Computed values

compound  space group  case  theory  remark  calculated band gap [eV]  expt.
In2Te3  P1  sheet, 1 layer  HSE06+D3(BJ)  -  1.42  bulk In2Te3 (α, F-43m): band gap 1.1 eV (298 K)
Li2MnTeO6  C2  (100) surface, 9.5 Å film  HSE  -  2.90  -
Hf2TiTe6  R-3  nanosheet, 2 layers  r2SCAN+D3(BJ)-ATM+SOC  -  0.00  -
Au2Cu3In  P-62m  -  HSE03  -  0.00  -
stage-1 LiC6  -  -  LDA  -  0.00  band gap 0 eV (a metal, no gap)
Ag7Cu  Cmmm  -  optPBE-vdW  -  0.00  -
BaCa2RuFe2O9  P3m1  -  HSEsol  -  0.00  -
CaLaZnIn(110)  F-43m  8.0 Å film  GGA-PBEsol  -  0.00  -
Sr2TaNbO6  Fm-3m  -  LDA  -  0.00  -
Ba2TiS3Se(010)  Immm  12.2 Å film  HSE  -  0.81  -
W2RuSe4  P-1  (001) surface, 13.4 Å film  GGA-PBEsol  -  0.29  -
Ga4GeSb2Te  I-42m  (100) surface, 15.1 Å film  N12  -  0.37  -
SrMg2AuGa(100)  I4mm  8.9 Å film  HSEsol  -  0.00  -
MgYCuP2(11-20)  P3m1  12.0 Å film  WC  -  0.62  -
Ca3Ag2F8(100)  P2/m  13.3 Å film  HSE  doubtful: the cell may not be fully relaxed  3.76  -
Sr4PoS3  Pm-3m  -  HSE  -  2.97  -
Sr3RhC3P2N  Pm  -  CAM-B3LYP  -  2.72  -
ordered WGe0.5Si1.5(010)  P21/m  9.1 Å film  HSE03+SOC  -  0.00  -
In5Te2SeS2  R-3m  (11-20) surface, 8.3 Å film  HSE03  -  0.00  -
CaAg2GeSi  I4mm  -  HSE  -  0.00  -
Ag3ZnAl6(10-10)  P-3m1  10.2 Å film  HSE  -  0.00  -
ordered Ge0.5Si2.5C(11-20)  P3m1  8.4 Å film  HSEsol  -  0.33  -
La4InGa3O12  P-1  -  HSE  -  5.12  -
MgIn7La4Pt2Li2  P1  -  HSEsol  -  0.00  -
Mg2ZnN2(110)  I4/mmm  13.3 Å film  HSE03  -  1.60  -
LaRu2Sb2  I4/mmm  -  r²SCAN  -  0.00  -
Sr3SiO(001)  Pnma  14.1 Å film  GGA-PBEsol  doubtful: the gap is so narrow that the bands may be crossed or inverted  0.14  bulk Sr3SiO (Pnma): band gap 0.84 eV (powder, diffuse reflectance)
Sr2AsI  R-3m  (11-20) surface, 9.1 Å film  HSE  -  1.66  -
Cd3Hg2S3Se2(100)  C2  4.7 Å film  HSE  -  2.88  -
ZrFe2Sn  Fm-3m  -  r2SCAN+rVV10  -  0.43  -
Zn4SnPbTe8  Amm2  -  GGA-PBEsol  -  0.00  -
Cu6InSn  P-6m2  -  HSE  -  0.00  -